Computed values

## VS₂ (vanadium disulfide) in P3̄m1
PBE+D3(BJ) results
remark: without LO-TO splitting
highest optical phonon frequency at Γ: 451 cm-1
experiment: highest zone-centre phonon = 390 cm⁻¹ (powder, 5 K, far-infrared absorption in a CsI pellet)

## ordered Sn₀.₅Ge₀.₅O₂ in Cmmm
GGA-PBE results
remark: without LO-TO splitting
highest optical phonon frequency at Γ: 744 cm-1

## rammelsbergite (NiAs2) in Pnnm
r²SCAN results
remark: without LO-TO splitting
highest optical phonon frequency at Γ: 292 cm-1

## B2 MgAu in Pm3̄m
PET-OMat-S (machine-learned potential) results
remark: without LO-TO splitting
highest optical phonon frequency at Γ: 188 cm-1

## ordered PtSn₀.₅Si₀.₅ in Pmc2₁
PET-OMAD-S (machine-learned potential) results
remark: without LO-TO splitting
highest optical phonon frequency at Γ: 401 cm-1

## wurtzite BP in P63mc
GFN1-xTB (tight binding) results
remark: without LO-TO splitting
highest optical phonon frequency at Γ: 789 cm-1
experiment: BP (zinc blende, F-43m): highest zone-centre phonon = 794 cm⁻¹ (300 K, Raman scattering)

## ordered Zr₀.₅Ti₀.₅O₂ in I4̄m2
GGA-PBE results
remark: without LO-TO splitting
highest optical phonon frequency at Γ: 633 cm-1
experiment: Zr0.5Ti0.5O2 (alloy, Pbcn): highest zone-centre phonon = 799 cm⁻¹ (Raman spectroscopy)

## zinc-blende AlP in F-43m, +1.5% biaxial strain in the (001) plane
r²SCAN results
remark: without LO-TO splitting
highest optical phonon frequency at Γ: 432 cm-1
experiment: unstrained AlP (sphalerite, F-43m): zone-centre TO phonon = 439 cm⁻¹ (298 K)

## rock-salt ScS in Fm-3m
GGA-PBEsol results
remark: without LO-TO splitting
highest optical phonon frequency at Γ: 325 cm-1

## ordered Cd₀.₅Zn₀.₅Te in R3m, 1 GPa
GGA-PBE results
remark: without LO-TO splitting
highest optical phonon frequency at Γ: 170 cm-1

## WSSe, sheet, +0.8% biaxial strain in its plane
GFN1-xTB (tight binding) results
remark: without LO-TO splitting
highest optical phonon frequency at Γ: 418 cm-1

## beta-silicon carbide
PBE+D3 results
remark: without LO-TO splitting
highest optical phonon frequency at Γ: 784 cm-1
experiment: highest zone-centre phonon = 797.5 cm⁻¹ (3C (zinc blende), 292 K, FTIR reflectance)

## ordered GaP₀.₇₅As₀.₂₅ in Amm2, 6 GPa
GGA-PBE results
remark: without LO-TO splitting
highest optical phonon frequency at Γ: 376 cm-1

## rock-salt thallium chloride, constrained to the KCl lattice
GGA-PBEsol results
remark: without LO-TO splitting
highest optical phonon frequency at Γ: 90 cm-1
experiment: unstrained TlCl (Pm-3m): zone-centre TO phonon = 63.71 cm⁻¹

## wurtzite gallium antimonide, (0001) biaxial strain, ε = -1%
r²SCAN results
remark: without LO-TO splitting
highest optical phonon frequency at Γ: 231 cm-1
experiment: unstrained GaSb (zinc blende, F-43m): highest zone-centre phonon = 225.6 cm⁻¹ (Raman scattering)

## trigonal antimony triiodide, 2 GPa
PBE+D3(BJ) results
remark: without LO-TO splitting
highest optical phonon frequency at Γ: 173 cm-1
experiment: SbI3 (R-3) at ambient pressure: highest zone-centre phonon = 177 cm⁻¹ (powder, Au mode, dispersed in Nujol, infrared absorption)